DFT results

According to r²SCANh, Bi2O3 [Pbcn] has a calculated band-gap energy of 3.56 eV. Experiment gives Bi2O3 (phase not stated) a band gap of 2.8 eV (300 K, direct). At the HSE06+D3 level, MgTe [R3m, no. 160] shows a calculated band-gap energy of 3.53 eV. Experimentally, MgTe (F-43m) has a band gap of 3.6 eV. According to HSE06, SnS [R3m] has a calculated band-gap energy of 0.27 eV. Experimentally, SnS (orthorhombic (GeS-type, Pnma)) has a band gap of 1.16 eV (single crystal, 20 K, x-polarised optical absorption). At the HSE06 level, Bi2PbS4 [R-3m, no. 166] shows a calculated band-gap energy of 1.34 eV. At the HSE06 level, In4Li2Se4S [P-3m1, no. 164] shows a calculated band-gap energy of 0.74 eV. According to r2SCAN, Lu2IBr5 [C2, no. 5] has a calculated band-gap energy of 3.80 eV. At the HSE06 level, GaZn2O2N [Cmc2_1, no. 36] shows a calculated band-gap energy of 2.36 eV. At the HSE06 level, AgHCl2 [R3m, no. 160] shows a calculated band-gap energy of 4.02 eV.